{"compound": "zinc-blende copper monochloride", "space_group": "F-43m", "method": "PBEsol", "volume [Å³/atom]": 19, "experiment": "volume = 19.90 Å³/atom (diffraction)"}